First-principles data

zinc-blende strontium oxide by DFT-HSE06 => atomic volume 21.8 Å³/atom; vs experiment: SrO (Fm-3m): volume = 17.18 Å³/atom (diffraction)
MoReTe4 (space group P-6m2, hexagonal) by rev-vdW-DF2 => atomic volume 25.5 Å³/atom
Tl2PbGe2Te4 (space group C2/m, monoclinic) by DFT-PBEsol => atomic volume 30.4 Å³/atom
Ti6SnBi2 (space group P-62m) by AM05 => atomic volume 19.3 Å³/atom
Ca2Ir2Al (space group Immm, orthorhombic), under uniaxial strain of -0.75% in the [001] direction by DFT-r2SCAN => atomic volume 20.4 Å³/atom
CaFe2C2 (space group I4/mmm, tetragonal), at 4 gigapascals by DFT-r2SCAN => atomic volume 11.4 Å³/atom
C8H24Cl2AuN4O8 (space group P-1, triclinic) by r²SCAN+rVV10 => atomic volume 8.9 Å³/atom
InGaMgO4 (space group R3m, rhombohedral), +1.6% (0001) biaxial strain by PET-OMAD-S+D3(BJ) (machine-learned potential) => atomic volume 11.7 Å³/atom
Zr2FeZn3 (space group P63/mmc, hexagonal) by SOGGA11 => atomic volume 16.9 Å³/atom
Cu2GeSe3 (copper germanium selenide) (space group Cc, monoclinic) by DFT-PBEsol => atomic volume 21.3 Å³/atom; vs experiment: volume = 21.48 Å³/atom (293 K, diffraction)
Mg3MnO4 (space group Pmmm, orthorhombic) by DFT-PBEsol => atomic volume 9.7 Å³/atom
BeMn2Se2Te (space group P3m1, trigonal) by MACE-MPA-0 (machine-learned potential) (remark: not the ground state) => atomic volume 25.3 Å³/atom
GaAlBi2 (space group Ama2, orthorhombic) by PET-OMAD-S (machine-learned potential) => atomic volume 31.9 Å³/atom
Be2Ge2PSbAs2 (space group Pm, monoclinic), P1 site ordering, fraction of unlike pairs = 50% by MACE-MPA-0 (machine-learned potential) => atomic volume 20.8 Å³/atom
MgCr3VSe8 (space group R3m, rhombohedral) by PET-OMat-S (machine-learned potential) => atomic volume 21.9 Å³/atom
TaMoN (space group P4/nmm, tetragonal), at 6 gigapascals by BEEF-vdW => atomic volume 12.3 Å³/atom; vs experiment: TaMoN (P4/nmm) at ambient pressure: volume = 12.34 Å³/atom (diffraction)